DFT results

We ran DD-r2SCANH on tetragonal MgSc₂Se₄ (space group I4̄2m) (on the lattice of MgAl2Se4) and found that its calculated smallest valence-to-conduction band gap at the same k-point is 3.427 eV. Experimentally, unstrained MgSc2Se4 (Fd-3m) has a band gap of 2.3 eV (powder, optical absorption). We ran r2SCAN on spinel Ge₂SiN₄ and found that its min. optical phonon freq. at Γ (imag. as negative) is 150.3 1/cm, its orientation-averaged phonon thermal conductivity at 300 K is 51.97 W/mK and its direction-averaged lattice contribution to the thermal conductivity at 300 K with every element isotopically pure is 55.49 W/mK. When rhombohedral Sb₄GaPAs₄ (space group R3m) (on the lattice of In4GaPAs4) is calculated with HSE12, the DOS within ~0.2 eV of EF is 0.337 states/eV per atom. We ran DSH on rhombohedral AgBiSTe (space group R3m) (on the lattice of NaBiSTe) and found that its calculated energy band gap is 1.1 eV. We ran MS-PBEl on cubic Ta₂RuRh (space group Fm3̄m) and found that its DOS within ~0.2 eV of EF is 1.412 states/eV per atom and its mean Fermi velocity ⟨vF⟩ is 3.266 10⁵ m/s. We ran PET-MAD-S 1.6 (machine-learned potential) on tetragonal BaCd₂AgGe (space group I4mm) (remark: without LO-TO splitting) and found that its top zone-centre optical mode is 168 1/cm. When In3Al2As5 (space group R3m) (at 2 GPa) is calculated with SCAN+rVV10, the atomic volume is 25 Å³/atom. When LaCu2Ga3 (space group P6/mmm) (+1.6% biaxial strain in the (10-10) plane, other dimensions held) is calculated with HSE06, the DOS within ~0.2 eV of EF is 0.247 states/eV per atom, the total energy per atom referenced to zero strain is 5.535 meV atom⁻¹ and the ⟨σ∥⟩ (tension positive) is 3.137 GPa. We ran MACE-MPA-0 (machine-learned potential) on orthorhombic ZnAlGaO₄ (space group Imma) and found that its atomic volume is 10 Å³/atom. We ran r2SCAN on Mn2CoAl (space group F-43m) (+3% biaxial strain in the (110) plane, other dimensions held) (remark: doubtful: the run may have ended in a false, metastable or unconverged electronic or spin state) and found that its largest on-site spin moment is 3.713 μ_B. We ran PBEsol+DMFT on tetragonal CaCuO₂ (space group P4/mmm) and found that its largest persistent d-electron local moment in the paramagnet is 0.216 μ_B, its largest instantaneous d-electron local moment is 0.788 μ_B and its ratio of the quasiparticle effective mass to the band mass is 1.973. When trigonal Ge₄SSe₇ (space group P3m1) (on the lattice of Sn4SSe7) is calculated with LDA, the DOS within ~0.4 eV of EF is 0.551 states/eV per atom. We ran HSE06 on monoclinic La₄Se₅S (space group Pm) and found that its heat of formation is -2.3 eV per atom. We ran DD-RSH-CAM on alpha-quartz GeO2 (space group P3121) (+1.5% biaxial strain in the (0001) plane) and found that its calculated energy band gap is 8.0 eV. In the lab, unstrained GeO2 (hexagonal, quartz type, P3121) shows a band gap of 6.6 eV. When In5Ga2P7 (space group R3m) is calculated with PBEsol, the harmonic average of the effective mass of holes over crystal directions is 0.154 m₀, the isotropic shear modulus μ (Hill approximation) is 35.75 GPa, the E_Hill is 91.69 GPa, the C11 is 122.9 GPa and the C12 is 45.12 GPa. When trigonal Ca₂MgTe₃ (space group P3̄m1) is calculated with GLLB-SC, the calculated energy band gap is 3.3 eV.